compound, symmetry, case, theory, atomic volume [Å^3/atom], lab value
orthorhombic PbO, -, -, optB86b-vdW, 19, volume 19.08 Å³/atom (diffraction)
ordered In0.75Ga0.25Se0.5S0.5, "R3m, no. 160", +1% biaxial strain in the (0001) plane, r2SCAN+D3(BJ)-ATM, 27, -
BaHfAs2O8, "C2/m, no. 12", -, PBEsol, 16, -
VAl, "P21/m, no. 11", -, MS-B86bl, 14, -